* MgTe₂ (Pnnm): GLLB-SC computed minimum direct band gap 1.515 eV
* ScAuGe (F-43m), -0.8% uniaxial strain along [111]: evGW0@r2SCAN computed minimum direct band gap 0.985 eV
* Li₃TaO₄ (C2/m), -3% biaxial strain in the (001) plane: DD-PBE0 computed minimum direct band gap 4.456 eV [experimental value: unstrained Li3TaO4 (alloy, Fm-3m): smallest direct gap 4.95 eV (diffuse reflectance)]
* CsSr₂F₅ (I4/mmm): WC computed minimum direct band gap 5.917 eV
* Ga₂AlB₂P₅ (Cm): LDA computed minimum direct band gap 0.299 eV
* KLiCu₂Br₄ (I222): GLLB-SC computed minimum direct band gap 5.026 eV
* SrBi₂O₆ (P-31m), at 3 GPa: PBE0 computed minimum direct band gap 3.709 eV
* Ga₅P₃Sb₂ (R3m), +0.8% uniaxial strain along [11-20]: HSE06 computed minimum direct band gap 0.349 eV, E_strain 0.694 meV atom⁻¹, uniaxial tensile stress (negative in compression) 1.141 GPa